PdIrAl₄ in P4/mmm, no. 123 | SCAN (remark: doubtful: it includes the strain energy of another functional's geometry) | energy of formation -0.7 eV/atom
Bi₂Te₃, atomically thin sheet | PBEsol+D3(BJ) | computed band gap 1.1 eV
Ta₅TiC₆ in C2/m, no. 12, (001) plane strained biaxially by +1.5% | GGA-PBEsol | density of states within about 0.4 eV of the Fermi level 0.319 states/eV per atom | energy relative to the unstrained cell 9.395 meV/atom | mean in-plane stress, positive in tension 9.227 GPa
Mo₃Nb₃Al₂C₄ in P3̄m1, no. 164, -0.5% strain applied along the [112̄0] axis | GGA-PBE | density of states within about 0.4 eV of the Fermi level 0.497 states/eV per atom | energy relative to the unstrained cell 0.355 meV/atom | uniaxial stress, positive in tension -1.650 GPa
Ge₂SiC in P6̄m2, no. 187, P = 2 GPa | rev-vdW-DF2 | lattice constant a 3.718 Å | lattice constant c 6.007 Å | density 4.281 g/cm³ | mean distance to the nearest neighbour 2.146 Å | shortest distance from Ge to its first shell of neighbours 2.146 Å | longest distance from Ge to its first shell of neighbours 2.146 Å
Lu2Y in R-3m | PET-MAD-S 1.6 (machine-learned potential) | elastic constant C44 15.71 GPa | Poisson's ratio (Hill average) 0.326 | longitudinal speed of sound in a polycrystal 2.779 km/s | transverse speed of sound in a polycrystal 1.414 km/s | elastic Debye temperature 151.9 K
Zr3Mo3C2N4 in P-3m1 | GGA-PBEsol | elastic constant C33 614.9 GPa | elastic constant C44 58.71 GPa | Poisson's ratio (Hill average) 0.337 | longitudinal speed of sound in a polycrystal 7.219 km/s | transverse speed of sound in a polycrystal 3.577 km/s | elastic Debye temperature 531.7 K
BaPbAsI in Pmm2, no. 25 | revTPSS (remark: doubtful: it includes the strain energy of another functional's geometry) | energy of formation -0.7 eV/atom
ZnS in P6₃mc, no. 186, initialized in form 1 of P63mc | r²SCAN | energy of formation -1.0 eV/atom; vs experimental value: ZnS (phase not stated): formation enthalpy = -205.6 kJ/mol (298 K)
HfZr₂N₃ in C2/m, no. 12 | GGA-PBEsol | computed band gap 0.0 eV
Eu₃CoSi₂Ge in C2/m, no. 12 | PBE+U | lattice constant a 11.62 Å | lattice constant b 4.334 Å | lattice constant c 14.23 Å | β of the conventional cell 112.5 °
Fe2CrO4 in C2/c, on the lattice of Mn2CrO4 | vdW-DF-cx | computed band gap 0.0 eV
W2S3Te in Imm2, +1% uniaxial strain along [100] | PBE+D3(BJ) | longest distance from Te to its first shell of neighbours 2.721 Å | mean transverse strain -0.166 %
SrZn₂Sb₂ in P3̄m1, no. 164 | AM05 | density of states within about 0.2 eV of the Fermi level 0.033 states/eV per atom
Hf4TiCN4 in R3m | r²SCAN | computed band gap 0.0 eV
γ′-Ni₃Al | GGA-PBEsol | density of states within about 0.2 eV of the Fermi level 0.904 states/eV per atom | mean Fermi velocity 2.378 10⁵ m/s | spin polarisation near the Fermi level -39.09 % | largest spin moment on one atom 0.239 μB | Drude plasma energy (mean over directions) 4.395 eV | resistivity times mean free path, ρλ (mean over directions) 9.479 10⁻¹⁶ Ω m²; vs experimental value: ordered moment = 0.075 μB (cubic Cu3Au type (L1_2), for Ni, magnetisation)